Simulation summary

With PBEsol, we obtain for yttrium indium gallium nitride (YIn2Ga2N5) (Imm2, orthorhombic) (remark: without LO-TO splitting) an ω_max(Γ) of 634 cm-1.

With PBEsol, we obtain for Cd3ZnTeS3 (Pmm2) a Hill shear modulus of 19.17 GPa, an aggregate Young's modulus Y (VRH) of 51.83 GPa, a highest phonon frequency at q = 0 for the cell used in the calculation of 287.6 cm-1, an excess enthalpy over a mechanical mixture of Pmm2 Cd3ZnS4 and Pmm2 Cd3ZnTe4 of 21.70 meV atom⁻¹, a Poisson's ratio (Hill) of 0.352 and a polycrystalline P-wave velocity of 4.046 km s⁻¹.

Calculations on Mo (Ibam) with MACE-MPA-0 (machine-learned potential) yield an average volume per atom of 16.2 Å³/atom. In the lab, Mo (Im-3m) shows a volume of 15.58 Å³/atom (diffraction).

With r2SCAN, we obtain for InGaPAs (Pmm2, orthorhombic) an enthalpy of formation of -0.41 eV atom⁻¹.

Calculations on intermetallic Ag4AuSn (C2, monoclinic) ([001] axis strained uniaxially by -3.6%) with HSE06 yield a calculated band gap Eg of 0.00 eV.

With PBEsol, we obtain for intermetallic WPt3 (P4/mmm, tetragonal) an average volume per atom of 15.1 Å³/atom.

Calculations on calcium zinc oxide (CaZn3O4) (P-43m, cubic) with HSE06 yield a calculated band gap Eg of 3.12 eV.

Calculations on intermetallic SrMgAu2In2 (P-3m1, trigonal) with HSE06 yield an enthalpy of formation of -0.54 eV atom⁻¹.